DFT results

When Fe3Ge (space group P63/mmc) is calculated with LDA, the density of states within about 0.2 eV of the Fermi level is 1.384 states/eV per atom, the spin polarisation near the Fermi level is -24.95 % and the largest spin moment on one atom is 1.290 μB. In experiments on it, the ordered moment is 2 μB (hexagonal kagome, Mn3Sn type, for Fe).
When a (10-10)-oriented film of Zn (approx. thickness 12 Å, Ag instead of the outermost Zn) is calculated with LDA, the density of states within about 0.2 eV of the Fermi level is 0.349 states/eV per atom.
When an AgCuNiSn(1 0 0) slab (space group Pmn21) (4.3 Å thick) is calculated with PBEsol, the density of states within about 0.2 eV of the Fermi level is 0.638 states/eV per atom.
We ran PBEsol on a CaMnSn(1 0 0) slab (space group P4/nmm) (11.1 Å thick) (remark: not the ground state) and found that its density of states within about 0.2 eV of the Fermi level is 0.833 states/eV per atom, its spin polarisation near the Fermi level is -25.56 % and its largest spin moment on one atom is 3.499 μB.
We ran MS2 on a (111)-oriented film of Pd (~11 Å thick) and found that its density of states within about 0.2 eV of the Fermi level is 2.001 states/eV per atom.
We ran PBE on an IrNiSi2(1 1 0) slab (space group Pmm2) (8.9 Å thick) and found that its density of states within about 0.2 eV of the Fermi level is 0.321 states/eV per atom.
When a (10-11)-oriented film of ThCu2 (approx. thickness 10 Å, Al instead of the outermost Cu) is calculated with PBEsol, the density of states within about 0.2 eV of the Fermi level is 0.733 states/eV per atom.
When a (101) film of Ni2TlS2 (about 7 Å thick) is calculated with r2SCAN, the density of states within about 0.2 eV of the Fermi level is 0.893 states/eV per atom.